Simulation summary

PbCdSn2SeS3 (#8) by MGGAC => directional harmonic mean hole mass ⟨1/m_h*⟩⁻¹ 0.241 m_0
RuPtP (#216), under biaxial strain of -0.5% in the (110) plane by rev-vdW-DF2 => computed E_gap 0.0 eV
Ag2ScSbSe4 (#67) by PET-MAD-S 1.6 (machine-learned potential) => atomic volume 23 Å3/atom
WSe2 (#187) by LDA => computed smallest direct gap 1.489 eV; vs measured: WSe2 (P63/mmc): smallest direct gap 1.62 eV (spectroscopic ellipsometry)
Mn2RuPd6 (#69) by r2SCAN (remark: doubtful) => N(E) within ~0.2 eV of E_F 0.807 states/eV per atom, spin polarisation of the electronic states near the Fermi level 34.56 %, largest single-site spin moment (m_max) 3.897 μB
Cs2SeS2 (#36) by r2SCAN => directional harmonic mean hole mass ⟨1/m_h*⟩⁻¹ 3.193 m_0
MgCu2WN4 (#121), -1.5% [100] uniaxial strain by PET-MAD-S 1.6 (machine-learned potential) => atomic volume 12 Å3/atom
Si3GeSn2 (P3m1) by AM05 => atomic volume 25 Å3/atom
C24H14N2O2Se2 (#14) by HSE06+D3 => D_calc 1.833 g/cm^3, mean nearest-neighbour distance 1.191 Å, a-axis lattice constant 6.632 Å, cell length b 4.747 Å, unit-cell edge length c 29.97 Å, lattice angle β of the conventional cell 92.03 degrees
InAsO4 (C2221) by SCAN0 => atomic volume 15 Å3/atom
ZrCu4Cd (#216) by r2SCAN-L => atomic volume 15 Å3/atom
YZr2Co2 (#139) by PBEsol => D_calc 6.833 g/cm^3, mean nearest-neighbour distance 2.575 Å, a-axis lattice constant 4.358 Å, unit-cell edge length c 9.958 Å, mean bond length between the Zr site and its 4 nearest neighbours 2.579 Å
ZnWSe4 (#9) by r2SCAN => computed E_gap 0.2 eV
CdHgZn2Te4 (#6), under biaxial strain of -2.4% in the (001) plane by GLLB-SC => average electron effective mass 0.07 m_0
K2Zn2STeSe (Cm) by MACE-MPA-0 (machine-learned potential) (remark: without LO-TO splitting) => highest optical phonon frequency at Γ 300 cm⁻¹
CrVO4-type GaPO4, fixed AlPO4 cell by GW (G₀W₀@r2SCAN) => computed smallest direct gap 7.066 eV; vs measured: unstrained GaPO4 (P3121): band gap 7.1 eV
body-centered cubic Pt by r2SCAN => N(E) within ~0.2 eV of E_F 0.904 states/eV per atom, mean magnitude of the group velocity on the Fermi surface 7.268 10⁵ m/s
NaCaP (F-43m) by r2SCAN => average electron effective mass 0.66 m_0
Cu2HgSnSSe3 (#8), -1.5% [001] uniaxial strain by SCAN => computed E_gap 0.0 eV
Pd4AuIn (#12) by LDA => N(E) within ~0.2 eV of E_F 0.499 states/eV per atom
Ca3Fe2CuO8 (Pmmm) by r2SCAN => formation energy from the elements -2.2 eV per atom
PtCoGeSi (#99), fixed PtTiGeSi cell by r2SCAN (remark: doubtful: differences from other cells or methods may come from unequal k-meshes, smearings or other settings) => c11 16.69 GPa, c12 76.00 GPa, c13 77.63 GPa, c33 113.8 GPa, c44 59.29 GPa
BaCaSeTe (#10), 67% unlike-species pairs, Pm ordering by PBEsol => E − E(R3m ordering) 24.56 meV/atom
ScMn2Zn4 (#139) by PBEsol (remark: not the ground state) => total magnetic moment per atom 0.7 μB/atom
ZrPt2Se6 (#12) by TM (remark: doubtful: it includes the strain energy of another functional's geometry) => formation energy from the elements -0.7 eV per atom
HfPdPb (#216) by HSE06 => D_calc 12.47 g/cm^3, mean nearest-neighbour distance 2.771 Å, a-axis lattice constant 6.400 Å, mean bond length between the Hf site and its 4 nearest neighbours 2.771 Å
CoNi5 (C2/m), -1% biaxial strain in the (001) plane by PBEsol => a-axis lattice constant 4.198 Å, cell length b 7.266 Å, unit-cell edge length c 4.259 Å, D_calc 9.545 g/cm^3, mean nearest-neighbour distance 2.416 Å, smallest first-neighbour distance of nickel 2.410 Å
Ba6InAu (#139) by PET-MAD-S 1.6 (machine-learned potential) => atomic volume 49 Å3/atom
Y4Pt4GaSn (#83) by r2SCAN => atomic volume 22 Å3/atom
Nb3CoNi2Si3 (#156), +1% biaxial strain in (0001), no Poisson relaxation by v2-sregTM (remark: doubtful: the average over energy may be far from the value at the Fermi level itself, and can even change the other way) => N(E) within ~0.2 eV of E_F 0.528 states/eV per atom
LaYO3 (R-3), +1.5% biaxial strain in the (11-20) plane, other dimensions held by PBEsol => average electron effective mass 0.55 m_0
PbCaSn2O6 (#123) by PBEsol => average electron effective mass 0.24 m_0